Calculated properties

r²SCAN predicts that YTiO3F [C2/m, monoclinic] (remark: without LO-TO splitting) has an ω_max(Γ) of 777 cm-1.
linear response in r2SCAN gives Ca3Hg2 [P4/mbm, tetragonal] a λ_ep (r2SCAN) of 0.35.
In experiments on ZnV2O6 (monoclinic ambient phase, C2/m), the bulk modulus is 129 GPa (300 K, high-pressure synchrotron powder XRD). r2SCAN, Reuss's bound at 300 K gives ZnV2O6 [P-1] a Reuss bulk modulus K_R at 300 K (r2SCAN) of 78.2 GPa.
r2SCAN+rVV10 predicts that Sr2AcCu3O6 [C2/m, monoclinic] has an intermediate-to-maximum principal plasma frequency ratio of 0.99.
r2SCAN+rVV10 predicts that B2 ScRu has a maximum directional plasma frequency ω_p,max of 7.70 eV and a difference between the maximum and minimum plasma frequencies of 0.00 eV.
derived from r2SCAN and from harmonic phonons (PBEsol) gives Gd2NpO6 [Immm] a PBEsol harmonic phonon heat capacity per unit volume at 298 K of 2.62 MJ/(m³·K).
r2SCAN+rVV10 gives AuCu3-type ThSn3 a solar absorptance of a flat surface of 27 % and a −ε′/ε″ (800 nm) of 0.73.
r2SCAN, harmonic gives TaRuSb [F-43m] (element: Sb) a lowest optical phonon frequency ω_opt(Γ) in r2SCAN (< 0 if imaginary) of 162 cm-1, a largest vibrational wavenumber at the Brillouin-zone centre (r2SCAN, LO shift omitted) of 233 cm-1, a min. cell-doubling phonon freq. (r2SCAN, imaginary as negative) of 104 cm-1, a softest unstable phonon frequency calculated with the r2SCAN functional (negative, or 0 if there is none) of 0 cm-1, a r²SCAN maximum phonon frequency ω_max of 292 cm-1 and a mean phonon wavenumber at the r²SCAN level of 170 cm-1.
In the lab, LaGa2 (P6/mmm) shows a formation enthalpy of -207 kJ/mol (298.15 K, liquid gallium solution calorimetry). r2SCAN+rVV10 gives LaGa2 [P6/mmm, hexagonal] an E_f of -0.82 eV atom⁻¹.
r²SCAN gives La2NiGe2 [C2/m, monoclinic] a calculated density of 6.97 g cm⁻³, a ΔE vs. competing phases of 54 meV per atom, a cohesive energy of 4.85 eV atom⁻¹ and a N(E_F) of 0.67 per eV per atom.
r²SCAN predicts that Na2CaRhSi [P4/nmm, tetragonal] has a solar absorptance of a flat surface of 35 %, a −ε′/ε″ (633 nm) of 0.83, a R(633 nm) of 58 %, a visible light transmission (VLT) at 10 nm film thickness of 55 %, a polarization contrast in reflectance at 633 nm of 19 points and an intermediate-to-maximum principal plasma frequency ratio of 1.
r²SCAN predicts that Li3H2 [R-3m] has an electrical resistivity at 300 K of 15.0 μΩ·cm.
GGA-PBE predicts that YScFe4 [F-43m, cubic] has an E_f of -0.16 eV atom⁻¹.
r²SCAN gives ZrAsTe [P4/nmm] a r2SCAN resistivity of a square wire of width 8 nm at 300 K of 30.6 μΩ·cm.
r²SCAN gives Tl3In3TeS2 [P31m, trigonal] an E_f of -0.40 eV atom⁻¹.
r2SCAN, from the Fermi surface predicts that Ti3Ni5P4 [Pm, monoclinic] has a ⟨ω_p⟩ of 1.56 eV.
r2SCAN+rVV10 gives YGaS3 [R3m] a mean in-plane effective mass of electrons m_e* of 0.20 m0.
r²SCAN predicts that LaPt3B [P4mm, tetragonal] has an E_f of -0.98 eV atom⁻¹.
r2SCAN+rVV10 predicts that Rb2PtCl4F2 [I4/mmm, tetragonal] has a calculated E_P at the smallest direct gap of 0.00 eV.
r²SCAN gives niobium oxydibromide [P-1, triclinic] (gap: HSE06, wavelength: 589, thickness: 500) a calculated E_P at the smallest direct gap of 0.05 eV.
r²SCAN predicts that Cs2LaYS4 [R-3m] has an optical permittivity ε_opt of 4.49, a lowest optical phonon frequency of 41 cm-1 and a highest phonon frequency of 290 cm-1.
r²SCAN predicts that MgHgSe2 [I-42d] has an atomic volume of 27.8 Å^3/atom.
r²SCAN gives Sr2Mg4Si3 [P-62m] a calculated density of 2.78 g cm⁻³, a ΔE vs. competing phases of -9 meV per atom, a cohesive energy of 3.11 eV atom⁻¹ and a N(E_F) of 0.03 per eV per atom.
Boltzmann transport at a constant relaxation time (r2SCAN's bands fitted to HSE06's, with spin-orbit coupling) gives KYTe2 [R-3m, rhombohedral] (temperature: 600, bands: hse06, doping: 20) a p-type Seebeck coefficient S (CRTA, p = 10²⁰ cm⁻³, T = 600 K) of 133 uV/K, a conductivity effective mass at a hole concentration of 10²⁰ cm⁻³ and 600 K of 0.52 m0, a Fermi surface complexity factor at 600 K for a hole concentration of 10²⁰ cm⁻³ of 1.1, a p-type power factor maximised over carrier concentration at 600 K for a 10 fs scattering time of 9.6 μW/(cm K²), a p-type PF_max (best axis, 600 K, τ = 10 fs) of 13.7 μW/(cm K²) and a p-type PF_best/PF_worst at 600 K and the optimal doping for the best axis of 10.5.